DFT results

Crystal  Space group  Case  Theory  Remark  Result  measured
Ni26Bi15S16  P1, no. 1  -  r2SCAN+rVV10  -  calculated density 8.55 g/cm³; cohesive energy (E_coh) 4.07 eV atom⁻¹; D(E_F) 0.33 per eV per atom  -
KCuTe  P6_3/mmc, no. 194  -  HSE06  -  calculated smallest direct band-gap energy E_g,dir 1.61 eV; calculated band gap in the presence of spin-orbit coupling 1.43 eV; calculated density 4.35 g/cm³; signed distance to the hull of all other phases (positive above) -44 meV/atom  -
Zr6Os4Hg3  I4/mmm, no. 139  -  r²SCAN  -  shear modulus G 55 GPa; Young modulus 145 GPa  -
La2MgO4  Pbam, no. 55  (201) slab  r²SCAN  -  ionization potential (IP) 3.89 eV  -
Hg2Al4SnSiAs8  C2  -  r2SCAN+rVV10  -  hydrogenic donor binding energy 6.1 meV; a_B* of a hydrogen-like donor 82.9 angstrom; total (electronic + ionic) dielectric constant ε_0 for screening of a point charge 14.1  -
LiLa2TaO6  P2_1/c, no. 14  ion: Cu, by: interstitial, directions: 1  a learned potential (on structures that it relaxed and DFT didn't)  -  E_m (Cu_i, lowest-barrier path, MLIP) 1.33 eV  -
Bh CoPt  -  -  r²SCAN  -  net magnetic moment μ 1.17 Bohr magnetons per atom  CoPt (L1_0, P4/mmm): saturation moment per atom 0.95 μB (sample only partially ordered, neutron diffraction)
LuGe  P-62m  -  r²SCAN  -  formation energy -0.85 eV atom⁻¹  -
Nb2WSi2  P4/mbm, no. 127  -  r²SCAN  -  bulk elastic modulus 226 GPa  -
tetragonal TlInTe2  I4/mcm, no. 140  -  HSE06  -  volume 34.0 A^3/atom  volume 32.28 Å³/atom (diffraction)
CeRhPd6  P4/mmm  -  r²SCAN  the magnetic order is undecided  maximum local moment m_max 0.35 μ_B; saturation magnetic polarisation J_s 0.09 T; magnitude of the spin polarization at the Fermi level 39 %; magnetic energy difference ΔE = E_other − E_FM (lowest-energy other order) 0.0 meV per magnetic atom  -
BaCoGa6  P4/mmm  -  r²SCAN  -  volume 19.4 A^3/atom  -